DFT results

Within PBE+D3(BJ), monoclinic SnGe3Si2N8 in Pm (+4.5% shear strain between [001] and [010]) is found to have a computed band gap of 2.01 eV. Within GW (G0W0@PBE), zinc-blende CuCl in F-43m is found to have a computed band gap of 1.23 eV. As measured, it has an optical gap of 3.2 eV (Z3 exciton absorption). Within GW (G0W0@PBE), orthorhombic GaAl2Sb3 in Imm2 is found to have a computed band gap of 1.36 eV. A sheet of BiSbS3 was studied in HSE06@PBE, where its computed band gap equals 1.41 eV. An ultrathin sheet of InSe was studied in r2SCAN, where its computed band gap equals 1.86 eV. Within r2SCAN, rhombohedral Hf2ZrSnSe8 in R3m is found to have a computed band gap of 0.00 eV. Within PBE, tetragonal La2ZnVO6 in P4/mmm is found to have a computed band gap of 0.00 eV. Within HSE06@PBE, tetragonal HfZrGe2O8 in I-4 (+2% biaxial strain in the (001) plane, other dimensions held) is found to have a computed band gap of 5.56 eV. Within WC, HfTiSi3Ge in Cm is found to have a computed band gap of 0.00 eV. monoclinic HfGe4SiN8 in C2/m (-1.5% uniaxial strain along [001]) was studied in PBEsol, where its computed band gap equals 0.93 eV. Within PBEsol0, ScZnInO4 in R3m is found to have a computed band gap of 4.08 eV. Within HSE06, rhombohedral In2Ga2P3As in R3m is found to have a computed band gap of 0.96 eV. monoclinic Ti2WMoSi4 in Pm (+2% biaxial strain in the (001) plane) was studied in WC, where its computed band gap equals 0.00 eV. trigonal Ga4TeSe2S in P3m1 was studied in PBE+D3, where its computed band gap equals 0.34 eV. trigonal Ge5C7 in P3m1 (at 2 GPa) was studied in rVV10, where its computed band gap equals 0.00 eV. rhombohedral ScInO3 in R32 (+2% biaxial strain in the (0001) plane) was studied in LDA, where its computed band gap equals 2.58 eV. Within PBE, rhombohedral LiMnS2 in R-3m (-2.25% biaxial strain in the (10-10) plane, other dimensions held) (remark: not the ground state) is found to have a computed band gap of 0.00 eV. monoclinic Ni2AgCu3 in Pm (-1.2% biaxial strain in the (001) plane) was studied in LAK, where its computed band gap equals 0.00 eV. monoclinic Ir2PtNiSi4 in Pm (on the lattice of Co2PtNiSi4) was studied in PBE, where its computed band gap equals 0.00 eV. Ca2NBr in R-3m (+1.5% biaxial strain in the (0001) plane) was studied in LDA, where its computed band gap equals 2.40 eV. hcp Al was studied in rVV10, where its computed band gap equals 0.00 eV. As measured, Al (phase not stated) has a band gap of 0 eV (a metal, no gap). Within r2SCAN, an ultrathin sheet of YCl is found to have a computed band gap of 0.00 eV. Within B3LYP, wurtzite InSb (remark: doubtful: the run may have ended in a false, metastable or unconverged electronic or spin state) is found to have a computed band gap of 0.00 eV. Experiment gives InSb (zinc blende, F-43m) a band gap of 0.17 eV (300 K, FTIR transmittance). Within r2SCAN, monoclinic Na4FeO3 in Cc (-1% uniaxial strain along [001]) is found to have a computed band gap of 0.97 eV. An ultrathin sheet of V2O5 was studied in PBEsol+U, where its computed band gap equals 2.02 eV. orthorhombic Ce2ZrO6 in Immm (+1.5% biaxial strain in the (100) plane) was studied in PBEsol, where its computed band gap equals 1.90 eV. cubic KO4Cl in F-43m (at 3 GPa) was studied in HSE06@PBE, where its computed band gap equals 7.29 eV. When KO4Cl (Pnma) at ambient pressure is measured, the band gap is 6.0 eV (approximate value). Within HSE06@PBE, tetragonal LuHgAlC2 in P-4m2 is found to have a computed band gap of 0.74 eV. tetragonal Sr3Ru2O7 (-2.25% biaxial strain in the (100) plane) was studied in PBE, where its computed band gap equals 0.00 eV. A sheet of ZrSSe was studied in HSE06, where its computed band gap equals 1.70 eV. Within GW (G0W0@PBE), SnGe3Se4 in Pm (+3.38% shear strain between [010] and [001]) is found to have a computed band gap of 0.83 eV. monoclinic AgHgAsS3 in Cc (+1.6% biaxial strain in the (010) plane, other dimensions held) was studied in HSE06@PBE, where its computed band gap equals 2.13 eV. In experiments on unstrained AgHgAsS3 (Cc), the band gap is 1.9 eV (powder).